First-principles data

formula  space group  case  method  remark  result  lab value
orthorhombic SrMgHfPt2  F222  -  mBEEF  -  density of states within about 0.4 eV of the Fermi level 0.628 states/eV per atom  -
tetragonal PdAuAgIn  I-4m2  -2.4% biaxial strain parallel to (100)  HSE06  without LO-TO splitting  highest zone-center phonon frequency 169 cm⁻¹  -
orthorhombic Ti3MoSi2  Cmmm  -  SevenNet-l3i5 (machine-learned potential)  -  volume 15.1 Å³ per atom  -
beta-SrHN  -  -  evGW0@r2SCAN  -  theoretical smallest direct gap 3.731 eV  -
tetragonal CaAgSi3  I4mm  -  N12  -  density of states within about 0.2 eV of the Fermi level 0.192 states/eV per atom  -
tetragonal CuAlSe2 (copper aluminium diselenide)  P-4m2  constrained to the CuAlS2 lattice  N12-SX  -  theoretical smallest direct gap 2.629 eV  unstrained CuAlSe2 (chalcopyrite, I-42d): band gap 2.67 eV (298 K)
hexagonal KBeSb  P-6m2  -  PET-OMAD-S (machine-learned potential)  -  bulk modulus 34 GPa  -
orthorhombic B4P3Sb  Amm2  uniaxial [001] strain of -0.75%  PET-MAD-S 1.6 (machine-learned potential)  -  energy relative to the unstrained cell 0.595 meV/atom; uniaxial stress, positive in tension -1.881 GPa  -
trigonal Ca3Bi2 (calcium bismuthide)  P-3m1  -  SevenNet-0 (machine-learned potential)  -  lowest optical phonon at the zone centre (negative if imaginary) 50.01 cm⁻¹  -
TaFeRh2  P4/mmm  -  HISS  doubtful: it relaxed to a cell whose proportions differ from the given one's by over 8%  theoretical band gap 0.00 eV  -
triclinic Zr8TaW  P-1  -  PET-OMat-S (machine-learned potential)  doubtful: the cell and its end members may not have kept one structure  energy of mixing from Zr4W and Zr4Ta in the I4/m structure -2.767 meV/atom  -
AlSiP  P3m1  -1.5% uniaxial strain along [0001]  WC  -  energy relative to the unstrained cell 2.274 meV/atom; uniaxial stress, positive in tension -2.339 GPa  -
orthorhombic InSbSe3  Cmc2_1  -  PBEsol+D3(BJ)  doubtful: it includes the strain energy of another functional's geometry  formation energy -0.34 eV per atom  -
rhombohedral HfSn2Se6  R-3  uniaxial [11-20] strain of +2.4%  r2SCAN+D3(BJ)  -  lattice constant c 18.68 Å; density 6.161 g/cm³; mean distance to the nearest neighbour 2.699 Å; shortest distance from Hf to its first shell of neighbours 2.695 Å; longest distance from Hf to its first shell of neighbours 2.727 Å; mean transverse strain -0.651 %  -
AgSn  Cmcm  -  BLYP  -  density of states within about 0.2 eV of the Fermi level 0.360 states/eV per atom; Drude plasma energy (mean over directions) 7.444 eV; resistivity times mean free path, ρλ (mean over directions) 10.66 10⁻¹⁶ Ω m²  -
orthorhombic Mg2IrCuN2  Pmmm  -  MACE-MPA-0 (machine-learned potential)  without LO-TO splitting  highest zone-center phonon frequency 851 cm⁻¹  -
tetragonal TiGeO4  I-4m2  -2% biaxial strain parallel to (001)  r2SCAN  -  energy relative to the unstrained cell 9.312 meV/atom; mean in-plane stress, positive in tension -6.755 GPa  -
tetragonal La2InTe  P4/mmm  -  r2SCAN  -  formation energy -1.17 eV per atom  -
orthorhombic Ca2LaSe3  Immm  -  PET-OMAD-S (machine-learned potential)  -  bulk modulus 55 GPa  -
trigonal Sr3TiAl2O9  P-3m1  +1% biaxial strain parallel to (0001)  r2SCAN  -  volume 11.4 Å³ per atom  -
tetragonal Ga4P2BiSb  P-4m2  -  r2SCAN  -  density 5.592 g/cm³; mean distance to the nearest neighbour 2.483 Å; lattice constant a 4.119 Å; lattice constant c 11.75 Å; mean distance from the Ga site to its first shell of neighbours 2.490 Å  -
orthorhombic V3Ag2  Fmmm  -  r2SCAN+SOC  -  volume 14.9 Å³ per atom  -
B1 tantalum monocarbide  -  uniaxial [111] strain of +1.5%  PET-MAD-S 1.6 (machine-learned potential)  without LO-TO splitting  highest zone-center phonon frequency 511 cm⁻¹  -
rhombohedral PbRhCl6  R-3m  -  PBEsol  without LO-TO splitting  highest zone-center phonon frequency 326 cm⁻¹  -
MnZrF6  R-3  -  PBEsol  -  volume 17.2 Å³ per atom  -
monoclinic As2OSe2  C2/m  -  MACE-MPA-0+D3(BJ) (machine-learned potential)  -  highest zone-centre vibration of the computed cell 572.1 cm⁻¹  -
ZnCd2HgS4  P-42m  -  WC  -  transverse speed of sound in a polycrystal 1.907 km/s; elastic Debye temperature 223.5 K  -
tetragonal BaSb2O6 (barium antimonate)  P4/mmm  -2% biaxial strain parallel to (001)  PET-OMAD-S (machine-learned potential)  -  volume 13.8 Å³ per atom  unstrained BaSb2O6 (P-31m): volume 15.59 Å³/atom (294 K, diffraction)
cubic NbPt3  Pm-3m  constrained to the NbRh3 lattice  PBEsol  -  lowest optical phonon at the zone centre (negative if imaginary) 134.7 cm⁻¹  -
A15 Nb3Rh  -  -  PBEsol  -  Poisson's ratio (Hill average) 0.315; longitudinal speed of sound in a polycrystal 6.006 km/s; transverse speed of sound in a polycrystal 3.121 km/s; elastic Debye temperature 407.2 K  -
LaY3Pd4O10  Pm  +1.2% biaxial strain in the (001) plane  PBEsol  -  lowest optical phonon at the zone centre (negative if imaginary) 97.08 cm⁻¹  -
rhombohedral K5NCl2  R-3m  -  LAK  doubtful: it includes the strain energy of another functional's geometry  formation energy -0.92 eV per atom  -